DFT-PBEsol run on orthorhombic ordered Sn₀.₂₅Si₀.₇₅ [No. 59], under biaxial strain of -1.5% in the (010) plane finished: volume = 22.8 Å³ per atom
DFT-r2SCAN run on Hf3Ge3N8 [R-3m], +3% biaxial strain in the (11-20) plane, other dimensions held finished: energy relative to the unstrained cell = 31.62 meV/atom, mean in-plane stress, positive in tension = 13.47 GPa
r²SCAN+SOC run on trigonal IrRuCu₂Al₄ [No. 156] finished: volume = 14.4 Å³ per atom
r²SCAN0 run on rhombohedral KAg₂YCl₆ [No. 148] finished: calculated smallest direct gap = 5.892 eV
DFT-HSE06 run on tetragonal NaLaHfO₄ [No. 129] finished: calculated band gap = 4.88 eV
DFT-r2SCAN run on trigonal Hg₃SSe₂ [No. 156] finished: lowest optical phonon at the zone centre (negative if imaginary) = 15.60 cm⁻¹
mBEEF run on tetragonal ordered Ge₀.₅Si₀.₅C [No. 115], under biaxial strain of +3% in the (001) plane finished: energy relative to the unstrained cell = 27.86 meV/atom, mean in-plane stress, positive in tension = 12.04 GPa
AFQMC run on wurtzite BP finished: cohesive energy = 5.254 eV/atom [observed: BP (zincblende, F-43m): cohesive energy = 5.2 eV per atom]
DFT-r2SCAN run on orthorhombic ordered GaP₀.₅As₀.₅ [No. 31], in the unit cell of In₂PAs finished: mean distance to the nearest neighbour = 2.563 Å, mean distance from the Ga site to its 4 nearest neighbours = 2.601 Å
DFT-r2SCAN run on monoclinic Cu₂NiSiO₄ [No. 10], +1.6% strain applied along the [001] axis finished: largest spin moment on one atom = 1.636 μB, energy relative to the unstrained cell = 2.306 meV/atom, uniaxial stress, positive in tension = 4.687 GPa
AM05 run on tetragonal YCo₂P₂ [No. 139], under biaxial strain of -1.6% in the (100) plane finished: density of states within about 0.2 eV of the Fermi level = 0.546 states/eV per atom, spin polarisation near the Fermi level = -16.86 %, largest spin moment on one atom = 0.577 μB
DFT-r2SCAN run on Cd5S2SeTe2 [I-4m2] finished: energy of formation = -0.68 eV per atom
SevenNet-0 (machine-learned potential) run on orthorhombic Cs₂ZnO₂ [No. 72] (remark: without LO-TO splitting) finished: top optical phonon = 430 cm⁻¹
RPA@r²SCAN run on hexagonal Ti₄Al₃ [No. 191] finished: energy of formation = -0.35 eV per atom
DFT-r2SCAN run on tetragonal AgHg₂GaTe₄ [No. 121], under biaxial strain of +2.4% in the (001) plane finished: strain normal to the (001) plane = -3.351 %
DFT-r2SCAN run on rhombohedral YAuSe₂ [No. 166] finished: energy of formation = -1.33 eV per atom
PET-MAD-S 1.6 (machine-learned potential) run on rhombohedral ordered Ge₀.₈Sn₀.₂Te [No. 166] finished: volume = 27.8 Å³ per atom
DFT-r2SCAN run on Ta4V4Al3Sn [P2/m] finished: energy of formation = -0.17 eV per atom
HSE06+D3(BJ) run on Au2GeTe3 [Cmc21] (remark: doubtful: the cells may differ in a second way, such as a distortion that only some of them made, so their differences needn't come from the stated change) finished: energy of formation = 0.04 eV per atom
SevenNet-l3i5 (machine-learned potential) run on tetragonal LiCuC₂ [No. 123] finished: energy of formation = 0.21 eV per atom
r²SCAN+D3(BJ) run on tetragonal Sr₂H₂BrI [No. 99] finished: volume = 23.6 Å³ per atom
r²SCAN+D3(BJ) run on HfRu3N4 [Pm-3m] finished: net moment = 0.37 μB per atom
DFT-r2SCAN run on orthorhombic Sr₂ThS₄ [No. 65] finished: static permittivity = 9.9
DFT-PBEsol run on fluorite-type CrO₂ [No. 225] (remark: without LO-TO splitting) finished: top optical phonon = 608 cm⁻¹ [observed: CrO2 (P42/mnm): highest zone-centre phonon = 682 cm⁻¹ (polarized Raman spectroscopy)]
rev-vdW-DF2 run on rhombohedral ordered In₀.₂Ga₀.₆Al₀.₂As [No. 160] (remark: doubtful: it includes the strain energy of another functional's geometry) finished: energy of formation = -0.30 eV per atom
AM05 run on tetragonal NbSbP₂O₁₀ [No. 99] (remark: doubtful: it includes the strain energy of another functional's geometry) finished: energy of mixing from NbPO5 and SbPO5 in the P4/nmm structure = 3.559 meV/atom
PET-OMat-S (machine-learned potential) run on orthorhombic CaZn₃S₂Se₂ [No. 38] finished: lowest optical phonon at the zone centre (negative if imaginary) = -48.00 cm⁻¹
HISS run on tetragonal Sc₂Zr₂CoNiZn₂ [No. 107] finished: volume = 17.1 Å³ per atom
DFT-PBEsol run on cubic Fr₂AgInCl₆ [No. 225] finished: shear modulus (Hill average) = 11.85 GPa, Young's modulus (Hill average) = 31.67 GPa, elastic constant C11 = 47.19 GPa, elastic constant C12 = 24.56 GPa, elastic constant C44 = 12.23 GPa, Poisson's ratio (Hill average) = 0.336
HSEsol run on Al2NP [P3m1] finished: calculated band gap = 0.26 eV
DFT-r2SCAN run on rhombohedral W₂TiSi₂C₅ [No. 160], +1% strain applied along the [0001] axis finished: volume = 11.9 Å³ per atom
r²SCAN+SOC run on orthorhombic La₂PdIrMg₄ [No. 38] finished: density of states within about 0.2 eV of the Fermi level = 0.567 states/eV per atom